Calculated properties

At the MS0 level, hexagonal ZrPtAl (P6<sub>3</sub>/mmc) shows a volume of 17 Å³/atom.
According to HISS+SOC, B19 VPt has a volume of 14 Å³/atom. When VPt (P4/mmm) is measured, the volume is 14.08 Å³/atom (diffraction).
According to GGA-PBEsol, trigonal Be<sub>2</sub>Cd<sub>4</sub>SeTe<sub>5</sub> (P3m1) has a volume of 29 Å³/atom.
According to PET-OMAD-S (machine-learned potential), rhombohedral MgHfO<sub>3</sub> (R3c) has a volume of 11 Å³/atom.